Computed values

compound & symmetry & system & observed & theory & cell volume per atom [Å^3/atom] \\
\hline
Ti$_{3}$Mo$_{2}$WGe$_{2}$Si & Amm2, orthorhombic & - & - & HISS & 15 \\
MoTaNbC3 & P-3m1 & - & - & DFT-LDA & 10 \\
AgPt$_{2}$Zn & I$\bar{4}$m2, tetragonal & - & - & rev-vdW-DF2 & 15 \\
HfZr4TaN6 & P3m1 & - & - & r2SCAN+SOC & 12 \\
Ta4SiC2As & P-6m2 & - & - & hybrid DFT (HSE06) & 14 \\
VTaCN & P$\bar{6}$m2, hexagonal & - & - & BEEF-vdW & 12 \\
orthorhombic SiSe$_{2}$ & Ibam, orthorhombic & external pressure of 1 GPa & SiSe2 (Ibam) at ambient pressure: volume = 28.28 Å³/atom (diffraction) & rev-vdW-DF2 & 26 \\
MgZn$_{2}$S$_{2}$Te & P3m1, trigonal & - & - & DFT (r2SCAN) & 23 \\
SrIrZn$_{2}$ & R3m, rhombohedral & (0001) biaxial strain, ε = -1.5% & - & HSE12s & 22 \\
CuCd$_{2}$GaO$_{4}$ & I$\bar{4}$2m, tetragonal & - & - & r2SCAN+rVV10 & 14 \\
CaYSe$_{2}$ & R$\bar{3}$m, rhombohedral & - & - & SevenNet-l3i5 (machine-learned potential) & 25 \\
Sc3NiZn2 & P4/mmm & - & - & DFT (r2SCAN) & 17 \\